GGA-PBEsol run on body-centered tetragonal indium, (110) biaxial strain, ε = +0.5% finished: lattice parameter a = 3.375 Å, cell parameter along the c axis = 4.514 Å, theoretical density = 7.415 g/cm3, average nearest-neighbor distance ⟨d_NN⟩ = 3.276 Å, minimum distance from In to its nearest neighbors = 3.276 Å, maximum first-shell In–neighbour separation r_max = 3.375 Å [lab value: unstrained In (A6, I4/mmm): density = 7.31 g/cm³ (298 K); unstrained In (tetragonal, I4/mmm): a = 3.25, c = 4.95 Å]
Stillinger-Weber (force field) run on zinc-blende ZnSe [F-43m], -2% biaxial strain in the (001) plane finished: E_strained − E_unstrained = 5.246 meV per atom, average in-plane normal stress (+ tensile, − compressive) = -1.893 GPa
r²SCAN run on ZrMo₂ [Fd3̄m, #227], constrained to the ZrZn₂ lattice finished: intrinsic resistivity at 300 K = 10.4 μΩ cm
GGA-PBE run on θ-tantalum nitride [P6̄m2, #187], at 6 GPa finished: volume = 10.8 Å3/atom [lab value: TaN (P-6m2) at ambient pressure: volume = 10.78 Å³/atom (diffraction)]
PET-OMAD-S (machine-learned potential) run on Si₂N₂O (disilicon dinitride oxide) [Cmc2₁, #36], at 4 GPa finished: volume = 11.6 Å3/atom [lab value: Si2N2O (Cmc21) at ambient pressure: volume = 11.82 Å³/atom (diffraction)]
GGA-PBEsol run on ZrS [P4/nmm], +6.75% shear strain between [100] and [001] finished: electronic DOS in a window of about ±0.2 eV centered on the Fermi energy = 0.645 states/eV per atom, isotropically averaged Drude plasma energy = 6.107 eV, orientation-averaged ρλ product = 8.611 10⁻¹⁶ Ω m², E_strained − E_unstrained = 8.523 meV per atom, τ_shear = 2.455 GPa
GGA-PBEsol run on L12 TaCo₃ [Pm3̄m, #221] finished: lattice parameter a = 3.589 Å, theoretical density = 12.85 g/cm3, average nearest-neighbor distance ⟨d_NN⟩ = 2.538 Å [lab value: a = 3.647 Å (α, Cu3Au type, metastable phase, X-ray diffraction), density = 12.25 g/cm³ (α, Cu3Au type, X-ray density, metastable phase, X-ray diffraction)]
GGA-PBEsol run on α-gallium finished: electronic DOS in a window of about ±0.2 eV centered on the Fermi energy = 0.219 states/eV per atom, average electron speed at the Fermi level = 7.930 10⁵ m/s, isotropically averaged Drude plasma energy = 6.335 eV, orientation-averaged ρλ product = 15.04 10⁻¹⁶ Ω m²